Computed values

- orthorhombic Mo$_{12}$Ir$_2$PtAl intermetallic (space group No. 25): r2SCAN lattice parameter a 4.958 Å, b 4.968 Å, c-axis lattice parameter 9.951 Å
- trigonal ordered PtS$_{0.2}$SeTe$_{0.8}$ (space group No. 156), As incorporated on the Se sublattice (site 4 of 5), 1 in 15: r2SCAN+D3(BJ) lattice parameter a 3.845 Å, c-axis lattice parameter 25.85 Å, ⟨d⟩ from the doped site to its 3 NNs 2.528 Å, per-atom volume change ΔV/V$_0$ -0.195 %
- tetragonal RuRh$_2$ intermetallic (space group No. 139): r2SCAN lattice parameter a 2.681 Å, c-axis lattice parameter 11.39 Å, calculated density 12.45 g/cm³, avg. NN distance r$_{NN}$ 2.652 Å, minimum nearest-neighbour distance 2.652 Å
- CdI2-type zirconium ditelluride, Li incorporated on the Zr sublattice, 1 in 9: r2SCAN+rVV10 lattice parameter a 3.991 Å, c-axis lattice parameter 6.624 Å, ⟨d⟩ from the doped site to its 6 NNs 2.945 Å, per-atom volume change ΔV/V$_0$ -1.129 %
- tetragonal MgZrNi$_2$Bi$_2$ intermetallic (space group No. 122): HSE06 lattice parameter a 6.190 Å, c-axis lattice parameter 12.40 Å, calculated density 9.101 g/cm³, avg. NN distance r$_{NN}$ 2.663 Å, average nearest-neighbor distance around Zr (CN = 4) 2.636 Å
- tetragonal magnesium chromium selenide (MgCr$_5$Se$_8$) (space group No. 119), Mo incorporated on the Cr sublattice (4-fold site), 1 in 10: PBEsol lattice parameter a 7.485 Å, c-axis lattice parameter 10.52 Å, ⟨d⟩ from the doped site to its 4 NNs 2.455 Å, per-atom volume change ΔV/V$_0$ 1.046 %
- trigonal NiTeS (space group No. 156): r2SCAN+D3(BJ) lattice parameter a 3.603 Å, c-axis lattice parameter 4.920 Å, calculated density 6.556 g/cm³, avg. NN distance r$_{NN}$ 2.391 Å, average interlayer distance d 4.920 Å
- NbPd8 (space group I4/mmm): r2SCAN lattice parameter a 8.295 Å, c-axis lattice parameter 3.938 Å, calculated density 11.57 g/cm³, avg. NN distance r$_{NN}$ 2.726 Å, minimum nearest-neighbour distance 2.717 Å
- tetragonal CZTS (Cu$_2$ZnSnS$_4$) (space group No. 112): r2SCAN lattice parameter a 5.414 Å, c-axis lattice parameter 10.82 Å
- WPd3Cu2 (space group P4/mmm), Ag substituting for Cu, 1 in 8: r2SCAN lattice parameter a 2.766 Å, c-axis lattice parameter 11.06 Å, ⟨d⟩ from the doped site to its 12 NNs 2.730 Å, per-atom volume change ΔV/V$_0$ 1.843 %
- niobium indium sulfide (NbInS$_2$), (11-20)-cut slab, about 8 Å thick: PBEsol lattice parameter a 5.685 Å, b 8.625 Å, avg. NN distance r$_{NN}$ 2.505 Å, separation of the outermost nuclei along the surface normal 6.866 Å
- orthorhombic ordered Sb$_2$S$_{1.5}$Se$_{1.5}$ (space group No. 26): r2SCAN+D3(BJ) lattice parameter a 3.907 Å, b 11.33 Å, c-axis lattice parameter 11.61 Å, calculated density 5.299 g/cm³, avg. NN distance r$_{NN}$ 2.583 Å, average interlayer distance d 5.803 Å
- rhombohedral barium osmium fluoride (BaOsF$_6$) (space group No. 166): r2SCAN lattice parameter a 7.544 Å, c-axis lattice parameter 7.194 Å
- tetragonal Mg$_4$Ag$_3$In intermetallic (space group No. 123): r2SCAN lattice parameter a 4.676 Å, c-axis lattice parameter 6.971 Å
- NaMnGe2O6 (space group C2/c), N substituting for O (4-fold site), 8.33% N: HSE06 lattice parameter a 9.916 Å, b 8.726 Å, c-axis lattice parameter 5.555 Å, ⟨d⟩ from the doped site to its 2 NNs 1.851 Å, per-atom volume change ΔV/V$_0$ -1.854 %
- 2H-tantalum diselenide (space group No. 194): r2SCAN+D3(BJ) lattice parameter a 3.447 Å, c-axis lattice parameter 12.98 Å [measured: a = 3.43, c = 12.71 Å (powder X-ray diffraction)]